{"formula": "tetragonal Sc₂RuPt", "sg": "P4/mmm, no. 123", "xc": "r²SCAN", "lowest optical phonon frequency at Γ (imaginary shown as negative) [cm-1]": 125.9}
{"formula": "cubic ZrAuCuIn", "sg": "F4̄3m, no. 216", "case": "same cell size and shape as ZrIrCuIn", "xc": "r²SCAN", "room-temperature resistivity [μΩ·cm]": 24.8}
{"formula": "orthorhombic IrAlS", "sg": "Pmn2₁, no. 31", "xc": "r²SCAN", "conduction-band effective mass [m₀]": 0.64}
{"formula": "orthorhombic InGaB₂N₄", "sg": "Amm2, no. 38", "xc": "GGA-PBEsol", "hole effective mass (harmonic mean over directions) [m₀]": 0.495, "Hill-averaged shear modulus G_H [GPa]": 122.0, "isotropic Young's modulus in the Voigt–Reuss–Hill (VRH) scheme [GPa]": 311.4, "ν_H": 0.276, "isotropic aggregate V_P [km/s]": 8.165}
{"formula": "tetragonal Ca₆AgAuGa₄", "sg": "I4/mmm, no. 139", "xc": "PET-OMat-S (machine-learned potential)", "elastic stiffness c44 [GPa]": 32.82, "ν_H": 0.253, "isotropic aggregate V_P [km/s]": 3.911, "S-wave velocity of the polycrystalline material [km/s]": 2.250, "Debye characteristic temperature from elastic data [K]": 255.0}
{"formula": "rhombohedral Lu₂SiS", "sg": "R3̄m, no. 166", "xc": "GGA-PBEsol", "Debye characteristic temperature from elastic data [K]": 275.2}
{"formula": "hexagonal manganese diselenide", "sg": "P6₃/mmc, no. 194", "xc": "r2SCAN+SOC", "remark": "not the ground state; doubtful", "N(E) within ~0.2 eV of E_F [states/eV per atom]": 0.323}
{"formula": "tetragonal SrNiGa₃", "sg": "I4mm, no. 107", "xc": "GGA-PBEsol", "E_form [eV atom⁻¹]": -0.46}
{"formula": "NaKBr2", "sg": "Fm-3m", "xc": "r²SCAN", "remark": "without LO-TO splitting", "highest optical phonon frequency at Γ [cm-1]": 127}
{"formula": "triclinic Pt₂IBr₃", "sg": "P1, no. 1", "case": "-1% isotropic strain within the (001) plane", "xc": "r²SCAN", "maximum distance from I to its first-shell neighbors [Å]": 2.619, "out-of-plane strain normal to (001) [%]": 1.209}
{"formula": "hexagonal Li₂AgAs", "sg": "P6₃/mmc, no. 194", "xc": "HSE", "N(E) within ~0.2 eV of E_F [states/eV per atom]": 0.031, "Hill-averaged shear modulus G_H [GPa]": 25.07, "isotropic Young's modulus in the Voigt–Reuss–Hill (VRH) scheme [GPa]": 64.18, "elastic stiffness c11 [GPa]": 109.0, "elastic stiffness c12 [GPa]": 60.61, "elastic stiffness c13 [GPa]": 7.15}
{"formula": "Sc4Zr3TiIn4", "sg": "C2/m", "xc": "HISS", "calculated band gap E_g [eV]": 0.00}
{"formula": "trigonal MoAlN₂", "sg": "P3m1, no. 156", "xc": "GGA-PBEsol", "mean atomic volume [Å^3/atom]": 11.0}
{"formula": "VGaCo2", "sg": "P4/mmm", "xc": "DFT-LDA", "lowest optical phonon frequency at Γ (imaginary shown as negative) [cm-1]": 86.49}
{"formula": "rhombohedral ZnAl₄As₄S", "sg": "R3m, no. 160", "case": "+0.8% isotropic strain within the (0001) plane", "xc": "GGA-PBEsol", "energy difference ΔE with respect to the unstrained lattice [meV/atom]": 1.350, "average of the two in-plane principal stresses (tension taken as positive) [GPa]": 1.206}
{"formula": "rhombohedral magnesium cyanamide", "sg": "R3̄m, no. 166", "case": "uniaxial strain ε = -2.4% along [112̄0]", "xc": "GGA-PBEsol", "mean atomic volume [Å^3/atom]": 10.7}
{"formula": "CsBeP", "sg": "P63/mmc", "xc": "LMBJ", "hole effective mass (harmonic mean over directions) [m₀]": 0.505}
{"formula": "trigonal Mg₂Rh", "sg": "P3̄m1, no. 164", "xc": "r2SCAN+rVV10", "N(E) within ~0.2 eV of E_F [states/eV per atom]": 0.421}
{"formula": "orthorhombic InGa₃N₄", "sg": "Pmm2, no. 25", "xc": "PBEsol on HSE06 bands + SOC", "remark": "doubtful", "direction-averaged hole drift mobility at 300 K [cm2/V·s]": 73.20}
{"formula": "monoclinic Sn₃Ge", "sg": "C2/m, no. 12", "xc": "HISS", "mean atomic volume [Å^3/atom]": 31.3}
{"formula": "Ta2O5", "sg": "C2/m", "xc": "PET-OMAD-S (machine-learned potential)", "remark": "doubtful: a label or description may not fit the structure that was computed", "mean atomic volume [Å^3/atom]": 18.2, "experimental value": "Ta2O5 (Pmmm): volume = 12.73 Å³/atom (diffraction)"}
{"formula": "zinc-blende SiGe", "sg": "F4̄3m, no. 216", "case": "+2.4% isotropic strain within the (111) plane", "xc": "r²SCAN", "energy difference ΔE with respect to the unstrained lattice [meV/atom]": 14.82, "average of the two in-plane principal stresses (tension taken as positive) [GPa]": 4.540}
{"formula": "AsSBr", "sg": "P63mc", "xc": "PET-OMat-S+D3(BJ) (machine-learned potential)", "Hill-averaged shear modulus G_H [GPa]": 14.62, "isotropic Young's modulus in the Voigt–Reuss–Hill (VRH) scheme [GPa]": 37.20, "elastic stiffness c11 [GPa]": 68.51, "elastic stiffness c12 [GPa]": 30.50, "elastic stiffness c13 [GPa]": 9.76, "elastic stiffness c33 [GPa]": 32.92}
{"formula": "cubic Ra₂LaMoO₆", "sg": "Fm3̄m, no. 225", "case": "-0.5% isotropic strain within the (001) plane", "xc": "r²SCAN", "remark": "without LO-TO splitting", "highest optical phonon frequency at Γ [cm-1]": 759}
{"formula": "trigonal NaLi₂YAs₂", "sg": "P3̄m1, no. 164", "xc": "PBEsol on HSE06 bands + SOC", "isotropically averaged electron mobility μ_e at 300 K [cm2/V·s]": 60.09, "in-plane (basal) electron mobility at 300 K [cm2/V·s]": 68.24, "μ_n (∥ c, T = 300 K) [cm2/V·s]": 43.77, "direction-averaged hole drift mobility at 300 K [cm2/V·s]": 111.3, "hole mobility within the (001) plane at 300 K [cm2/V·s]": 53.63, "c-axis hole mobility at 300 K [cm2/V·s]": 226.6}
{"formula": "ZnPb4SSe4", "sg": "Imm2", "xc": "TASK", "remark": "doubtful", "hole effective mass (harmonic mean over directions) [m₀]": 0.224}
{"formula": "trigonal ScInAlN₃", "sg": "P3m1, no. 156", "case": "uniaxial strain ε = -0.75% along [11̄00]", "xc": "GGA-PBEsol", "remark": "without LO-TO splitting", "highest optical phonon frequency at Γ [cm-1]": 665}
{"formula": "orthorhombic CaMgS₂", "sg": "Cmcm, no. 63", "xc": "r²SCAN", "remark": "doubtful", "hole effective mass (harmonic mean over directions) [m₀]": 0.560}
{"formula": "NaLaSe2", "sg": "P-3m1", "xc": "evGW@r2SCAN", "calculated band gap E_g [eV]": 3.79}
{"formula": "CsPdBr3", "sg": "C2/m", "xc": "optB88-vdW", "remark": "doubtful", "conduction-band effective mass [m₀]": 2.02}
{"formula": "tetragonal Ag₂Zr₂Zn", "sg": "I4/mmm, no. 139", "xc": "HSE", "calculated band gap E_g [eV]": 0.00}
{"formula": "D022 tantalum trialuminide", "sg": "I4/mmm, no. 139", "case": "-1% isotropic strain within the (100) plane", "xc": "HSE", "remark": "without LO-TO splitting", "highest optical phonon frequency at Γ [cm-1]": 370}